{"compound": "strontium peroxide", "space_group": "I4/mmm", "method": "r²SCAN+rVV10", "G_Hill [GPa]": 51.75, "E_Hill [GPa]": 130.7, "C11 [GPa]": 182.8, "C12 [GPa]": 74.82, "C13 [GPa]": 41.65}
{"compound": "rock salt yttrium mononitride", "method": "PET-MAD-S 1.6 (machine-learned potential)", "G_Hill [GPa]": 120.5, "E_Hill [GPa]": 284.8, "C11 [GPa]": 309.0, "C12 [GPa]": 68.82, "C44 [GPa]": 120.8, "VRH Poisson's ratio": 0.181}
{"compound": "Fe3GaC", "space_group": "Pm-3m", "method": "r2SCAN", "remark": "doubtful", "G_Hill [GPa]": 80.12, "E_Hill [GPa]": 208.9, "C11 [GPa]": 345.6, "C12 [GPa]": 93.36, "C44 [GPa]": 58.64, "VRH Poisson's ratio": 0.304}
{"compound": "magnesia", "method": "PBE", "G_Hill [GPa]": 117.3, "E_Hill [GPa]": 280.1, "C11 [GPa]": 274.6, "C12 [GPa]": 91.39, "C44 [GPa]": 138.4, "measured": "shear modulus 129 GPa, Young's modulus 320 GPa (cubic), C11 294 GPa (periclase, single crystal, 298 K), C12 95.36 GPa, C44 151.4 GPa (NaCl type, single crystal)"}
{"compound": "SbGa3O6", "space_group": "R3", "method": "SevenNet-l3i5+D3(BJ) (machine-learned potential)", "G_Hill [GPa]": 60.62, "E_Hill [GPa]": 160.9, "C11 [GPa]": 269.9, "C12 [GPa]": 143.4, "C13 [GPa]": 92.40, "C33 [GPa]": 221.9}
{"compound": "Hg4SeTe2S", "space_group": "Aem2", "method": "Stillinger-Weber (force field)", "G_Hill [GPa]": 17.06, "E_Hill [GPa]": 45.92, "largest normal-mode wavenumber at the simulation cell's Brillouin-zone center [cm⁻¹]": 328.4, "total energy minus that of the Pm configuration in which 46% of pairs are unlike [meV per atom]": -0.913}
{"compound": "LN", "space_group": "P4/mbm", "method": "PBEsol", "G_Hill [GPa]": 99.69, "E_Hill [GPa]": 245.6, "total-energy difference E − E_R3c [meV per atom]": 100.5, "VRH Poisson's ratio": 0.232, "longitudinal wave velocity of the polycrystalline aggregate [km s⁻¹]": 8.078, "measured": "LiNbO3 (R3c): shear modulus 68 GPa, Young's modulus 170 GPa, Poisson's ratio 0.25, longitudinal speed of sound 7300 m/s (single crystal, quasi-longitudinal wave, about 5 deg from Z axis in Y-Z plane)"}
{"compound": "PbHgSSe", "space_group": "P4/mmm", "method": "PET-OMat-S (machine-learned potential)", "G_Hill [GPa]": 19.97, "E_Hill [GPa]": 52.68, "C11 [GPa]": 69.53, "C12 [GPa]": 41.62, "C13 [GPa]": 28.11, "C33 [GPa]": 104.0}